DFT results

Ba$_{2}$AlGaSn$_{2}$H$_{2}$ (P3m1, #156) | r²SCAN | unit-cell parameter a 4.578 Å | unit cell dimension c 21.48 Å | theoretical density 5.204 g cm⁻³ | average nearest-neighbor distance 2.214 Å
orthorhombic NiGe (Pnma), +1% biaxial strain in the (001) plane | r²SCAN | unit-cell parameter a 5.379 Å | b lattice parameter 3.468 Å | unit cell dimension c 5.749 Å | theoretical density 8.135 g cm⁻³ | average nearest-neighbor distance 2.330 Å | shortest Ni–X distance (X in the first shell) 2.330 Å [measured: NiGe (Pnma): a = 5.4, b = 3.45, c = 5.85 Å (powder, X-ray diffraction, on the paper's own axes)]
Mg$_{2}$LaInSi (I4mm, #107) | r²SCAN | unit-cell parameter a 4.447 Å | unit cell dimension c 12.10 Å | theoretical density 4.587 g cm⁻³ | average nearest-neighbor distance 2.822 Å
AgAlGeO$_{4}$ (I-4, #82) | r²SCAN | unit-cell parameter a 5.087 Å | unit cell dimension c 23.24 Å | theoretical density 4.497 g cm⁻³ | average nearest-neighbor distance 1.816 Å | shortest Al–X distance (X in the first shell) 1.735 Å | distance from Al to its farthest first-shell neighbor 1.788 Å
SeTe (C2/m), -1% biaxial strain in the (001) plane | r2SCAN+D3(BJ) | unit-cell parameter a 5.903 Å | b lattice parameter 8.752 Å | unit cell dimension c 4.906 Å | theoretical density 5.689 g cm⁻³ | average nearest-neighbor distance 2.586 Å | shortest Te–X distance (X in the first shell) 2.845 Å
K2V2Al2O7 (Cm) | PBE+U | unit-cell parameter a 9.749 Å | b lattice parameter 6.097 Å | unit cell dimension c 9.188 Å | angle β between the conventional lattice vectors a and c 116.0 deg
Cu$_{2}$TiSe$_{2}$Te (Imm2, #44), -3% isotropic strain within the (001) plane | HSE | unit-cell parameter a 3.978 Å | b lattice parameter 11.45 Å | unit cell dimension c 6.106 Å | theoretical density 5.499 g cm⁻³ | average nearest-neighbor distance 2.416 Å | shortest Cu–X distance (X in the first shell) 2.410 Å
orthorhombic Mo$_{2}$C, +1% isotropic strain within the (100) plane | r²SCAN | unit-cell parameter a 4.676 Å | b lattice parameter 6.119 Å | unit cell dimension c 5.262 Å | theoretical density 8.996 g cm⁻³ | average nearest-neighbor distance 2.100 Å | shortest C–X distance (X in the first shell) 2.100 Å [measured: Mo2C (Pbcn): a = 4.737, b = 6.032, c = 5.202 Å (powder XRD, on the paper's own axes); unstrained Mo2C (β, orthorhombic, Pbcn): density = 9.18 g/cm³]
S (Pnnm, #58), +1.5% isotropic strain within the (001) plane | r2SCAN+D3(BJ) | unit-cell parameter a 4.697 Å | b lattice parameter 9.247 Å | unit cell dimension c 14.45 Å | theoretical density 2.035 g cm⁻³ | average nearest-neighbor distance 2.051 Å | shortest S–X distance (X in the first shell) 2.050 Å [measured: S (Pnnm): a = 4.725, b = 9.104, c = 14.532 Å (diffraction, on the paper's own axes); unstrained S (cyclododecasulfur (S12), orthorhombic, Pnnm): density = 2.02 g/cm³ (single crystal, X-ray)]
VMo$_{2}$Si$_{3}$C$_{6}$ (P3m1, #156), under uniaxial strain of +1% in the [1-100] direction | r²SCAN | unit-cell parameter a 3.147 Å | unit cell dimension c 15.95 Å | theoretical density 4.877 g cm⁻³ | average nearest-neighbor distance 1.920 Å | shortest Si–X distance (X in the first shell) 1.894 Å | distance from Si to its farthest first-shell neighbor 1.920 Å
HfVSnS6 (P3m1), no spin | rev-vdW-DF2 | unit-cell parameter a 3.523 Å | unit cell dimension c 17.30 Å | theoretical density 4.828 g cm⁻³ | average nearest-neighbor distance 2.501 Å
C20H14N2 (P-1), at 1 GPa | HSE06+D3 | unit-cell parameter a 5.601 Å | b lattice parameter 8.597 Å | unit cell dimension c 12.94 Å | theoretical density 1.521 g cm⁻³ | average nearest-neighbor distance 1.142 Å | shortest C–X distance (X in the first shell) 1.081 Å [measured: C20H14N2 (P-1): a = 5.75, b = 8.853, c = 13.142 Å (single crystal, 293 K, single-crystal X-ray diffraction, on the paper's own axes)]
Mg$_{3}$Zn$_{2}$S$_{2}$Te$_{3}$ (Imm2, #44) | GGA-PBEsol | unit-cell parameter a 4.249 Å | b lattice parameter 4.252 Å | unit cell dimension c 29.61 Å | theoretical density 4.038 g cm⁻³ | average nearest-neighbor distance 2.550 Å
PrVOSe$_{2}$ (C2/m, #12), -0.5% isotropic strain within the (001) plane | GGA-PBEsol | unit-cell parameter a 11.30 Å | b lattice parameter 3.782 Å | unit cell dimension c 8.256 Å | theoretical density 6.885 g cm⁻³ | average nearest-neighbor distance 2.307 Å | shortest V–X distance (X in the first shell) 1.957 Å
CrFe$_{3}$Te$_{4}$ (P-43m, #215) | GGA-PBEsol | unit-cell parameter a 5.655 Å | theoretical density 6.704 g cm⁻³ | average nearest-neighbor distance 2.501 Å
Sc3TiPd4 (I4/mmm), -1% biaxial strain in the (001) plane | r²SCAN | unit-cell parameter a 4.582 Å | unit cell dimension c 13.19 Å | theoretical density 7.297 g cm⁻³ | average nearest-neighbor distance 2.794 Å | shortest Pd–X distance (X in the first shell) 2.773 Å | distance from Pd to its farthest first-shell neighbor 3.470 Å